Calculated properties

Calculations on SnMg$_{2}$SiO$_{6}$ in Cc with r2SCAN meta-GGA yield a CBM effective mass of 0.43 m_0. Calculations on VBiPb$_{2}$O$_{6}$ in P4/mmm with DFT (PBEsol) (remark: not the ground state) yield a volume of 14.0 Å³/atom. Experimentally, VBiPb2O6 (Pc) has a volume of 16.36 Å³/atom (diffraction). With LDA+U, we obtain for grattarolaite (Fe$_{3}$PO$_{7}$) (+1.2% biaxial strain parallel to (0001)) (remark: not the ground state) a magnetic moment per atom of 1.36 μ_B/atom. With LDA+SOC, we obtain for MoWGeSi$_{3}$ in P4mm a density of states at the Fermi energy of 0.109 states/eV per atom. Calculations on a 2D form of In$_{6}$SSe$_{2}$Te$_{6}$ with DFT (PBE) (remark: doubtful) yield a workfunction of 5.27 eV. With MACE-MPA-0+D3(BJ) (machine-learned potential), we obtain for AlBNAs in P-6m2 (remark: doubtful: it relaxed to a cell whose proportions differ from the given one's by over 8%) an E$_{f}$ of -0.17 eV per atom. With DFT (PBEsol), we obtain for ordered FeSe$_{0.5}$Te$_{0.5}$ in P-6m2 (+3% axial strain in the [1-100] direction) a calculated energy gap of 0.00 eV. With WC, we obtain for TiNb$_{3}$O$_{8}$ in C222 a volume of 11.6 Å³/atom. Calculations on cubic AlLaO$_{3}$ (+1.5% axial strain in the [110] direction) with PBE+D3 yield a volume of 11.0 Å³/atom. In experiments on unstrained AlLaO3 (Pm-3m), the volume is 11.08 Å³/atom (diffraction). Calculations on a 2D form of CdI$_{2}$ with DFT-LDA yield a valence band maximum below the vacuum level of 6.32 eV. With DFT (PBEsol), we obtain for B2 RbBr (remark: without LO-TO splitting) an ω$_{max}$(Γ) of 75 cm⁻¹. In the lab, RbBr (Fm-3m) shows a highest zone-centre phonon of 88 cm⁻¹ (film, far-infrared transmission). With revPBE, we obtain for GaBAsSb in R3m a volume of 21.3 Å³/atom.